Computed values

Al₅Co₄Mo (#123), +2.4% equibiaxial strain in (001), other strain components zero by HSE06 -> calculated Eg 0.00 eV
Sc₃LaAs₄Se₄ (#6), (010)-plane biaxial strain: +0.75% by GW (G₀W₀@r²SCAN) -> calculated direct band gap 0.960 eV
C₅H₁₀N₁₀S₂ (#2) by LDA -> CBM effective mass 2.69 m₀
Cu₂GeSe₃ (#9), [100], [010] shear strain component = +3.6% by HSE06 -> calculated direct band gap 0.497 eV; vs expt.: unstrained Cu2GeSe3 (Cc): band gap = 0.81 eV (300 K, optical absorption edge)
InScYN₃ (#44), uniaxially strained by -1.5% along [001] by MS2 (remark: doubtful) -> harmonic average of the effective mass of holes over crystal directions 0.586 m₀
Co2Ni3Pt5Cu6 (P1), P1 order with 47% unlike pairs by HSE06 -> magnetic moment 0.51 μB per atom
SnVS₃Se (#156) by LDA -> calculated Eg 0.00 eV
SbOBr (#129), (001)-plane biaxial strain: +4.5% by vdW-DF-cx (remark: doubtful: it relaxed to a cell whose proportions differ from the given one's by over 8%) -> harmonic average of the effective mass of holes over crystal directions 1.006 m₀, strain-induced change in total energy 33.58 meV per atom, mean in-plane normal stress in the tension-positive convention 5.723 GPa